Computed values

Task: estimate the PBEsol0 result for Ca1 Co1 F5 (No. 12) (-3% equibiaxial strain in (001)).
Answer: net spin moment 0.00 μ_B/atom

Measurements on Co0.25Pt0.75 (Pm-3m) find a saturation moment per atom of 0.7 μB.
Q: What does AM05 give for Co1 Pt3 (No. 12) (spin spiral with a rotation angle of 90°)?
A: The net spin moment is 0.00 μ_B/atom.

Task: estimate the r²SCAN result for Fe3Pt4Al (Pmmm).
Answer: net spin moment 1.33 μ_B/atom

Q: What does PBEsol give for Co1 Ni1 Ru2 (No. 123) (remark: doubtful)?
A: The net spin moment is 0.28 μ_B/atom.

Q: What does PBEsol give for Au1 Fe1 Pt6 (No. 123)?
A: The net spin moment is 0.54 μ_B/atom.

Q: What does HSE06 give for ε-tricobalt nitride (+0.8% equibiaxial strain in (10-10))?
A: The net spin moment is 1.00 μ_B/atom.

Task: estimate the r²SCAN result for Pt3NiZn (Cmcm) (spins ferromagnetic).
Answer: net spin moment 0.28 μ_B/atom

Measurements on Ni (Fm-3m) find a saturation moment per atom of 0.6 μB (bulk).
Q: What does optB88-vdW give for nickel (Ni) (No. 139)?
A: The net spin moment is 0.56 μ_B/atom.

Q: What does r²SCAN give for Sc3FeN (Pm-3m)?
A: The net spin moment is 0.16 μ_B/atom.

Task: estimate the PBEsol result for Ge1 Li1 Lu1 Ni1 (No. 216) (in the unit cell of LiLuNiSi).
Answer: net spin moment 0.00 μ_B/atom

Q: What does rev-vdW-DF2 give for S10 Sn4 V1 (No. 164)?
A: The net spin moment is 0.07 μ_B/atom.

Measurements on unstrained As2 Cu1 U1 (P4/nmm) find a saturation moment per atom of 0.3175 μB (single crystal, magnetisation).
Task: estimate the r²SCAN result for As2 Cu1 U1 (No. 129) (+0.5% equibiaxial strain in (001)).
Answer: net spin moment 0.61 μ_B/atom

Q: What does WC give for NiPd3 (Cmmm)?
A: The net spin moment is 0.40 μ_B/atom.

Task: estimate the HISS result for As2 Ca1 Co2 (No. 139).
Answer: net spin moment 0.35 μ_B/atom

Q: What does PBEsol give for Al3 Ce1 Co2 (No. 191)?
A: The net spin moment is 0.09 μ_B/atom.

Task: estimate the PBEsol result for Nb4W2CoAl (R-3m).
Answer: net spin moment 0.15 μ_B/atom

Q: What does r²SCAN give for Fe3 Mn1 Ni1 Pd3 (No. 25) (+1.6% equibiaxial strain in (001))?
A: The net spin moment is 1.87 μ_B/atom.

Task: estimate the TPSS result for Co1 Ni3 Pt4 (No. 139) (at 1.5 GPa).
Answer: net spin moment 0.69 μ_B/atom

Task: estimate the WC result for molybdenum(III) fluoride (MoF<sub>3</sub>) (No. 221).
Answer: net spin moment 0.75 μ_B/atom

Q: What does HSE12s give for Fe7 Mn1 (No. 225)?
A: The net spin moment is 3.31 μ_B/atom.

Q: What does mBJ give for Ba4 O12 Ru1 Sn2 Zr1 (No. 166)?
A: The net spin moment is 0.10 μ_B/atom.

Experimentally, unstrained VAu4 (I4/m) has a saturation moment per atom of 0.2 μB (approximate, one of several experimental values).
Q: What does r²SCAN give for VAu4 (C2/m) (+1.2% shear strain between [010] and [100])?
A: The net spin moment is 0.00 μ_B/atom.

Q: What does LDA+U give for MnGeO2 (Cmc21)?
A: The net spin moment is 0.00 μ_B/atom.

Q: What does r²SCAN give for Mn1 Ni1 O6 Sc2 (No. 14)?
A: The net spin moment is 0.50 μ_B/atom.